| formula | space group | system | method | remark | result | experimental value |
|---|---|---|---|---|---|---|
| CsEr2Cu3S5 (cesium erbium copper sulfide) | Cmcm | - | HSEsol | 4f levels left out | calculated direct band gap 2.45 eV; calculated energy gap including spin-orbit interaction 2.43 eV | - |
| Y-Sc-Ga compound Y8Sc7Ga | P-6m2 | - | r2SCAN | the magnetic order is undecided | maximum local magnetic moment 0.63 μ_B; volume magnetization μ_0M 0.14 T; absolute DOS spin polarization at E_F 27 % | - |
| BeGaAlTe4 (beryllium gallium aluminum telluride) | I-4 | - | HSE06 | - | V/N 28.9 Å^3/atom | - |
| TlNbO4 (thallium niobium oxide) | P2/c | - | r2SCAN | - | r2SCAN Boltzmann-transport lattice thermal conductivity κ_l along the best-conducting direction at 300 K 6.90 W/(m·K) | - |
| Gd2MoO6 | C2/c | - | Boltzmann equation in r²SCAN+U | - | κ_C/(κ_P + κ_C) at T = 300 K (r2SCAN+U phonon BTE) 19.55 %; mean phonon Γ/ω (r2SCAN+U, 300 K) 2.4 % | - |
| Au3V2O8 | P-1 | - | r²SCAN+U | - | V/N 14.1 Å^3/atom | - |
| BiSb3Te6 | R3m | - | optB86b-vdW | - | V/N 33.1 Å^3/atom | - |
| columbite TiO2 | - | - | r²SCANh | - | calculated bandgap 3.94 eV | TiO2 (Pbcn): band gap 3.18 eV (powder, nanostructure, valence-loss EELS and UV-VIS diffuse reflectance) |
| Sm4SnS2 (samarium tin sulfide) | Cmcm | - | r2SCAN | 4f moments left out; the magnetic order is undecided | maximum local magnetic moment 0.07 μ_B; volume magnetization μ_0M 0.05 T; absolute DOS spin polarization at E_F 30 % | - |
| Zr2Mo2C3 (zirconium molybdenum carbide) | C2/m | (001) surface plane | r2SCAN | - | E_surf 2.26 J m⁻² | - |
| HgCs2GeTe4 | I-42m | - | r²SCAN+rVV10 | - | formation energy from the elements -0.66 eV atom⁻¹ | - |
| CeOBr2 | P63/mmc | - | strained cells' stresses (r²SCAN+rVV10) | - | longitudinal modulus C_L as entered in AMSET 68 GPa | - |